Within r2SCAN+rVV10, CaBiO2I (I4mm) is found to have a volume of 21.0 Å³/atom. SbNH2Cl8 (C2) was studied in r2SCAN+D4, where its volume equals 22.8 Å³/atom. Within r2SCAN meta-GGA, wurtzite MgS (P63mc) is found to have a volume of 22.6 Å³/atom. In experiments on MgS (Fm-3m), the volume is 17.61 Å³/atom (diffraction). ZnCo3O4 (zinc cobalt oxide) (Pm) was studied in r2SCAN+U, where its volume equals 11.9 Å³/atom. BaP2 (barium phosphide) (C2/c) was studied in r2SCAN+rVV10, where its volume equals 27.8 Å³/atom. K2AgVS4 (C2/c) (no spin) was studied in r2SCAN+rVV10, where its volume equals 25.4 Å³/atom. In experiments on K2AgVS4 (Fddd), the volume is 26.18 Å³/atom (diffraction). Within r2SCAN+rVV10, RbRhTe3 (rubidium rhodium telluride) (P63/mmc) is found to have a volume of 31.0 Å³/atom. GaCrSe3 (gallium chromium selenide) (Pnma) was studied in DFT (PBE), where its volume equals 24.7 Å³/atom. In the lab, it shows a volume of 23.41 Å³/atom (diffraction). Within r2SCAN+U, LiFeRuO4 (Imma) is found to have a volume of 10.4 Å³/atom. TiV8 intermetallic (I4/mmm) was studied in DFT (PBE), where its volume equals 13.9 Å³/atom. Within DFT (PBE), HfPtBi (F-43m) is found to have a volume of 23.8 Å³/atom. Yb3As2 (ytterbium arsenide) (R-3) was studied in r2SCAN meta-GGA, where its volume equals 25.5 Å³/atom. Within r2SCAN+U, Ba2CrWO6 (barium chromium tungsten oxide) (I4/mmm) is found to have a volume of 13.0 Å³/atom. Within DFT (PBE), Mg2Si (magnesium silicide) (I4/mmm) is found to have a volume of 19.4 Å³/atom. Experiment gives Mg2Si (Fm-3m) a volume of 21.34 Å³/atom (diffraction). Within r2SCAN+U+rVV10, MnUO4 (manganese uranate) (Imma) is found to have a volume of 12.8 Å³/atom. Experiment gives MnUO4 (Imma) a volume of 13.06 Å³/atom (diffraction). Ca2SiO4 (dicalcium silicate) (Fd-3m) was studied in r2SCAN meta-GGA, where its volume equals 12.1 Å³/atom. As measured, Ca2SiO4 (P21/c) has a volume of 12.32 Å³/atom (diffraction). Within DFT (PBE), Sr2FeO3Cl (P4/nmm) is found to have a volume of 16.3 Å³/atom. In experiments on it, the volume is 15.72 Å³/atom (diffraction). Cs2LiYP2 (cesium lithium yttrium phosphide) (P-4m2) was studied in r2SCAN meta-GGA, where its volume equals 31.0 Å³/atom. Within r2SCAN meta-GGA, MnCoZnGe (manganese cobalt zinc germanide) (I-4m2) is found to have a volume of 13.0 Å³/atom. AgSnF6 (silver tin fluoride) (P-1) was studied in DFT (PBE), where its volume equals 16.5 Å³/atom. Measurements on it find a volume of 14.73 Å³/atom (diffraction). AuP (gold phosphide) (I4/mmm) was studied in r2SCAN meta-GGA, where its volume equals 25.9 Å³/atom. CsNbTe3 (cesium niobium telluride) (Pnna) was studied in r2SCAN+rVV10, where its volume equals 35.5 Å³/atom. KCoMn2O6 (potassium cobalt manganese oxide) (Cm) was studied in r2SCAN+U, where its volume equals 13.4 Å³/atom. Within r2SCANh, BaSrS2 (barium strontium sulfide) (R-3m) is found to have a volume of 30.2 Å³/atom. R-phase bismuth ferrite was studied in PBE+U, where its volume equals 12.9 Å³/atom. Experimentally, it has a volume of 12.46 Å³/atom (298 K, diffraction). Within r2SCAN meta-GGA, CuPdF6 (P-1) is found to have a volume of 11.9 Å³/atom. BiOF (bismuth oxyfluoride) (P4/nmm) was studied in DFT (PBE), where its volume equals 17.9 Å³/atom. Within r2SCAN meta-GGA, Sr3N2Te (R3c) is found to have a volume of 26.0 Å³/atom. Within r2SCAN meta-GGA, CsBaBi (P-62m) is found to have a volume of 50.0 Å³/atom. LiBi3O6 (lithium bismuth oxide) (R3) was studied in r2SCAN+D4, where its volume equals 14.9 Å³/atom. Within r2SCAN meta-GGA, Cu4Zn3 (R-3m) is found to have a volume of 12.4 Å³/atom. Within DFT (PBE), K2ZrSe3 (potassium zirconium selenide) (Cmc21) is found to have a volume of 33.6 Å³/atom.